Calculated properties

Calculations on MgZrTe2 (P63/mmc, no. 194) with SOGGA11 yield a stiffness matrix element C33 of 114.3 GPa, a stiffness matrix element C44 of 45.61 GPa, a polycrystalline Poisson's ratio ν (Hill average) of 0.289, a vL (polycrystal) of 4.314 km s⁻¹, an isotropic aggregate VS of 2.348 km s⁻¹ and a Debye characteristic temperature from elastic data of 265.7 K.
With DFT (PBEsol), we obtain for Mg4Sb2N (I4/mmm) (on the lattice of Mg4Bi2N) a stiffness matrix element C33 of 87.27 GPa, a stiffness matrix element C44 of 11.99 GPa, a polycrystalline Poisson's ratio ν (Hill average) of 0.330, a vL (polycrystal) of 4.368 km s⁻¹, an isotropic aggregate VS of 2.203 km s⁻¹ and a Debye characteristic temperature from elastic data of 270.1 K.
Calculations on LaRhP (P63/mmc, no. 194) with DFT (PBEsol) yield a stiffness matrix element C33 of 155.7 GPa, a stiffness matrix element C44 of 37.65 GPa, a polycrystalline Poisson's ratio ν (Hill average) of 0.354, a vL (polycrystal) of 4.887 km s⁻¹, an isotropic aggregate VS of 2.323 km s⁻¹ and a Debye characteristic temperature from elastic data of 286.7 K.
With DFT (PBEsol), we obtain for TiMoP2 (P63/mmc, no. 194) a stiffness matrix element C33 of 384.5 GPa, a stiffness matrix element C44 of 194.8 GPa, a polycrystalline Poisson's ratio ν (Hill average) of 0.242, a vL (polycrystal) of 7.615 km s⁻¹, an isotropic aggregate VS of 4.445 km s⁻¹ and a Debye characteristic temperature from elastic data of 603.8 K.
With DFT (PBEsol), we obtain for HfSc2Cu (P4/mmm) a stiffness matrix element C33 of 118.4 GPa, a stiffness matrix element C44 of 57.71 GPa, a polycrystalline Poisson's ratio ν (Hill average) of 0.284, a vL (polycrystal) of 4.522 km s⁻¹, an isotropic aggregate VS of 2.484 km s⁻¹ and a Debye characteristic temperature from elastic data of 307.1 K.
With r2SCAN meta-GGA, we obtain for Sc2LiCu2 (I4/mmm) a stiffness matrix element C33 of 62.88 GPa, a stiffness matrix element C44 of 40.05 GPa, a polycrystalline Poisson's ratio ν (Hill average) of 0.256, a vL (polycrystal) of 4.799 km s⁻¹, an isotropic aggregate VS of 2.748 km s⁻¹ and a Debye characteristic temperature from elastic data of 350.0 K.
Calculations on SrCuSn (P63/mmc, no. 194) with r2SCAN meta-GGA yield a stiffness matrix element C33 of 60.66 GPa, a stiffness matrix element C44 of 25.13 GPa, a polycrystalline Poisson's ratio ν (Hill average) of 0.320, a vL (polycrystal) of 3.706 km s⁻¹, an isotropic aggregate VS of 1.909 km s⁻¹ and a Debye characteristic temperature from elastic data of 211.4 K.
Calculations on ZnSnF6 (R-3, no. 148) with BLYP yield a stiffness matrix element C33 of 74.66 GPa, a stiffness matrix element C44 of 34.06 GPa, a polycrystalline Poisson's ratio ν (Hill average) of 0.257, a vL (polycrystal) of 4.006 km s⁻¹, an isotropic aggregate VS of 2.292 km s⁻¹ and a Debye characteristic temperature from elastic data of 312.4 K.
With HSE06 hybrid DFT, we obtain for PbGeSi4N8 (I-4, no. 82) a stiffness matrix element C33 of 303.6 GPa, a stiffness matrix element C44 of 160.1 GPa, a polycrystalline Poisson's ratio ν (Hill average) of 0.284, a vL (polycrystal) of 8.396 km s⁻¹, an isotropic aggregate VS of 4.613 km s⁻¹ and a Debye characteristic temperature from elastic data of 691.9 K.
Calculations on ZnCN2 (P63/mmc, no. 194) with r2SCAN meta-GGA yield a stiffness matrix element C33 of 424.9 GPa, a stiffness matrix element C44 of 7.50 GPa and a polycrystalline Poisson's ratio ν (Hill average) of 0.388.
Calculations on PtSn4 (P3121) with r2SCAN meta-GGA yield a stiffness matrix element C33 of 111.1 GPa, a stiffness matrix element C44 of 33.67 GPa, a polycrystalline Poisson's ratio ν (Hill average) of 0.322, a vL (polycrystal) of 3.489 km s⁻¹, an isotropic aggregate VS of 1.788 km s⁻¹ and a Debye characteristic temperature from elastic data of 205.9 K. Measurements on PtSn4 (orthorhombic PtSn4-type, Ccce) find a Debye temperature of 210 K (single crystal, calorimetric, specific heat).
Calculations on YRhC (P42/mmc, no. 131) (on the lattice of YCoC) with DFT (PBEsol) yield a stiffness matrix element C33 of 177.8 GPa, a stiffness matrix element C44 of 55.00 GPa, a polycrystalline Poisson's ratio ν (Hill average) of 0.358, a vL (polycrystal) of 6.290 km s⁻¹, an isotropic aggregate VS of 2.957 km s⁻¹ and a Debye characteristic temperature from elastic data of 405.3 K.
With DFT (PBEsol), we obtain for Cs4KCuO2Se (P4/mmm, no. 123) a stiffness matrix element C33 of 51.16 GPa, a stiffness matrix element C44 of 4.86 GPa, a polycrystalline Poisson's ratio ν (Hill average) of 0.338, a vL (polycrystal) of 2.832 km s⁻¹, an isotropic aggregate VS of 1.402 km s⁻¹ and a Debye characteristic temperature from elastic data of 145.4 K.
Calculations on AgScSe2 (P42/m, no. 84) with HSE06 hybrid DFT yield a stiffness matrix element C33 of 47.24 GPa, a stiffness matrix element C44 of 0.51 GPa and a polycrystalline Poisson's ratio ν (Hill average) of 0.308.
With r2SCAN meta-GGA, we obtain for MgPd5Ga2 (I4/mmm, no. 139) a stiffness matrix element C33 of 175.2 GPa, a stiffness matrix element C44 of 75.08 GPa, a polycrystalline Poisson's ratio ν (Hill average) of 0.346, a vL (polycrystal) of 4.693 km s⁻¹, an isotropic aggregate VS of 2.274 km s⁻¹ and a Debye characteristic temperature from elastic data of 309.6 K.
Calculations on Zr4Co2NiZn (R-3m, no. 166) with r2SCAN meta-GGA yield a stiffness matrix element C33 of 156.2 GPa, a stiffness matrix element C44 of 18.22 GPa, a polycrystalline Poisson's ratio ν (Hill average) of 0.436, a vL (polycrystal) of 4.701 km s⁻¹, an isotropic aggregate VS of 1.586 km s⁻¹ and a Debye characteristic temperature from elastic data of 210.7 K.